Computed values

Calculations on CrSn2O6 (P4_2/mnm) with r²SCAN yield an energy at which optical absorption first reaches 10 per micrometre of 1.497 eV, a R(589 nm) of 12.77 %, a n(589 nm) of 1.975, an optical extinction coefficient at a wavelength of 589 nm of 0.453, a n(193 nm) of 1.951 and an optical extinction coefficient at a wavelength of 193 nm of 1.167. With DFT-LDA, we obtain for HI (hydrogen iodide) (Fm-3m) (under 1.5 GPa pressure) a computed bandgap of 0.0 eV. With evGW0@r2SCAN, we obtain for beta-quartz germanium oxide a computed bandgap of 7.0 eV. In the lab, GeO2 (rutile, P42/mnm) shows an optical gap of 5.35 eV (direct-allowed transition). With r²SCAN, we obtain for MnPtCu2 (P4/mmm) (at 10 GPa) (remark: doubtful: differences from other cells or methods may come from unequal k-meshes, smearings or other settings) a μ_orb of the most magnetic element of 0.012 μB. Calculations on BeMnS2 (I-42d) (at 4.5 GPa) with HSE yield a computed bandgap of 3.8 eV. With HSE, we obtain for GdVO4 (gadolinium vanadate) (P2/c) (in the GdTaO4 lattice) a computed bandgap of 3.4 eV. With mBEEF, we obtain for Ir8Li3ZnGe4 (I4/mmm) (remark: doubtful: it includes the strain energy of another functional's geometry) a heat of formation of -0.3 eV/atom. With r²SCAN, we obtain for Pt4Cd3Al (I4/mmm) an average DOS within approximately ±0.2 eV of the Fermi level of 0.234 states/eV per atom, a VRH shear modulus G of 58.82 GPa, an E_Hill of 158.1 GPa, an elastic stiffness constant C11 of 223.2 GPa, an elastic stiffness constant C12 of 138.5 GPa and an elastic stiffness constant C13 of 139.7 GPa. With GFN1-xTB (tight binding), we obtain for VTi5C6 (C2/m) (ε_biax = -0.75% in the (100) plane) a strain energy per atom of 1.464 meV per atom and an average in-plane stress (tensile positive) of -3.505 GPa. Calculations on ordered Sn0.25Ge0.5Si0.25O2 (Cmmm) with GGA-PBEsol (remark: without LO-TO splitting) yield an ω_max(Γ) of 833 cm⁻¹. With r2SCAN+D3(BJ), we obtain for TaTiVWS8 (P2/m) a W-site bond length averaged over the 6 nearest neighbours of 2.418 angstrom. With DFT-LDA, we obtain for ScZn3AlO6 (R3m) (at 4.5 GPa) an average electron effective mass of 0.35 m₀. With GGA-PBEsol, we obtain for Hf4AlC2Se (P-6m2) an average DOS within approximately ±0.2 eV of the Fermi level of 0.196 states/eV per atom. With r²SCAN, we obtain for NbCr6Ge6 (P6/mmm) a calculated density of 7.934 g cm⁻³, a mean nearest-neighbour distance of 2.531 angstrom, a lattice constant a of 4.967 angstrom, a c of 8.235 angstrom and a Nb-site bond length averaged over the 20 nearest neighbours of 3.069 angstrom. With SCAN, we obtain for SrIn2O4 (strontium indate) (Ama2) (remark: doubtful: it includes the strain energy of another functional's geometry) a heat of formation of -2.0 eV/atom. Calculations on Mn2FeCo4Ni5 (Pmm2) with BEEF-vdW yield a computed bandgap of 0.0 eV. With SevenNet-l3i5 (machine-learned potential), we obtain for CaMg2Ru (Cmcm) a B0 of 45 GPa. With HSE, we obtain for YLuIn2O6 (P-3m1) a heat of formation of -2.7 eV/atom. With rev-vdW-DF2, we obtain for LiGaSe2 (lithium selenogallate) (Pccm) (Pccm ordering, 50% unlike pairs) a cell volume per atom of 24 Å³/atom. As measured, LiGaSe2 (Pna21) has a volume of 22.98 Å³/atom (diffraction). Calculations on ordered HfTa0.5Nb0.5S4 (P3m1) with rVV10 yield a cell volume per atom of 21 Å³/atom. Calculations on CSi5 (C222) ((010) in-plane biaxial strain of +4.5%, no out-of-plane cell relaxation) with M05-2X yield a computed bandgap of 2.5 eV. Calculations on AlBSb2 (R3m) (+1.5% biaxial strain in the (10-10) plane) with BLYP yield an average DOS within approximately ±0.2 eV of the Fermi level of 0.025 states/eV per atom. With mBJ, we obtain for PbRuO3 (P21/m) (at 8 GPa) a computed bandgap of 0.4 eV. With SCC-DFTB (tight binding), we obtain for 2H-silicon (ε_biax = -1.2% in the (11-20) plane) a strain energy per atom of 3.939 meV per atom and an average in-plane stress (tensile positive) of -2.610 GPa. Calculations on NbTiMoS6 (P3m1) (ε_biax = +2% in the (0001) plane) with HSE06+D3(BJ) yield an average DOS within approximately ±0.2 eV of the Fermi level of 0.274 states/eV per atom, a strain energy per atom of 11.87 meV per atom and an average in-plane stress (tensile positive) of 5.205 GPa. With GGA-PBEsol, we obtain for RbAgSiBr6 (P312) a cell volume per atom of 34 Å³/atom. With MACE-MPA-0 (machine-learned potential), we obtain for KPuCO5 (P6_3/mmc) a heat of formation of -2.4 eV/atom. With GGA-PBEsol, we obtain for Zn2PtO4 (Imma) (Imma ordering, 46% unlike pairs) a heat of formation of -0.8 eV/atom. Calculations on MgHgZnTe3 (Imm2) (applied [010]–[001] shear of +1.8%) with r²SCAN yield a harmonic mean of the directional hole effective masses of 0.246 m₀, a strain energy per atom of 0.708 meV per atom and a shear stress component of 0.392 GPa. Calculations on ZrVS2Se2 (P-6m2) with HSE yield an average DOS within approximately ±0.2 eV of the Fermi level of 0.149 states/eV per atom, a spin polarization P close to the Fermi level of 55.57 % and a highest spin magnetic moment among all atomic sites of 1.427 μB. Calculations on TiMoReS6 (P3m1) with r2SCAN+rVV10 yield a cell volume per atom of 18 Å³/atom. With PET-MAD-S 1.6 (machine-learned potential), we obtain for LiAg2BiSe4 (I-4) an elastic stiffness constant C44 of 11.57 GPa and a ν_VRH of 0.412.